{"compound": "Li6PtS2", "space_group": "Immm", "method": "PBE", "net moment [μB per atom]": 0.00}
{"compound": "Rb2FeBr5", "space_group": "No. 123", "method": "r2SCAN+rVV10", "net moment [μB per atom]": 0.00}
{"compound": "PbMnO3", "space_group": "No. 227", "method": "r2SCAN+rVV10", "net moment [μB per atom]": 0.53}
{"compound": "CsCuF4", "space_group": "No. 189", "method": "r²SCAN", "net moment [μB per atom]": 0.00}
{"compound": "NiMn2TeO6", "space_group": "No. 146", "method": "r2SCAN+U", "net moment [μB per atom]": 0.20}
{"compound": "Au3Al4", "space_group": "No. 220", "method": "PBE", "net moment [μB per atom]": 0.00}
{"compound": "KNa3P6", "space_group": "Fmm2", "method": "r2SCAN+rVV10", "net moment [μB per atom]": 0.00}
{"compound": "NiC6I2", "space_group": "R-3m", "method": "r2SCAN+rVV10", "remark": "the magnetic order is undecided", "net moment [μB per atom]": 0.22}
{"compound": "Zr3O5Se", "space_group": "No. 59", "method": "r2SCAN+rVV10", "net moment [μB per atom]": 0.00}
{"compound": "NaEu2Cl6", "space_group": "No. 147", "method": "r²SCAN", "net moment [μB per atom]": 1.44}
{"compound": "Ca5FeCr2O8", "space_group": "No. 47", "method": "r2SCAN+U", "net moment [μB per atom]": 0.00}
{"compound": "LuMgAu2", "space_group": "No. 225", "method": "r²SCAN", "net moment [μB per atom]": 0.00}
{"compound": "K2PtBr5", "space_group": "No. 83", "method": "r²SCAN", "net moment [μB per atom]": 0.00}
{"compound": "C15 LaPt2", "space_group": "No. 227", "method": "r²SCAN", "net moment [μB per atom]": 0.00}
{"compound": "Mn3Fe3BP2", "space_group": "No. 189", "method": "PBE", "net moment [μB per atom]": 1.34}
{"compound": "BaMg3Pt2", "space_group": "No. 191", "method": "r²SCAN", "net moment [μB per atom]": 0.00}
{"compound": "HgCd3Bi4", "space_group": "No. 4", "method": "r²SCAN", "net moment [μB per atom]": 0.00}
{"compound": "KNa3Cl4", "space_group": "No. 221", "method": "r2SCAN+rVV10", "net moment [μB per atom]": 0.00}
{"compound": "Rb2BrCl", "space_group": "No. 166", "method": "r2SCAN+rVV10", "net moment [μB per atom]": 0.00}
{"compound": "Li2NiMnTi2O8", "space_group": "No. 12", "method": "r2SCAN+U", "net moment [μB per atom]": 0.00}
{"compound": "Cs2CuAlF6", "space_group": "No. 225", "method": "r²SCAN", "net moment [μB per atom]": 0.00}
{"compound": "MgZrCu2", "space_group": "No. 225", "method": "PBE", "net moment [μB per atom]": 0.00}
{"compound": "cubic SrFeO3", "space_group": "No. 221", "method": "PBE+U", "net moment [μB per atom]": 0.80, "observed": "saturation moment per atom 0.7 μB (in a saturating field, 4 K, pulsed-field magnetization along [111])"}
{"compound": "Rb2ScInCl6", "space_group": "Fm-3m", "method": "r2SCAN+rVV10", "net moment [μB per atom]": 0.00}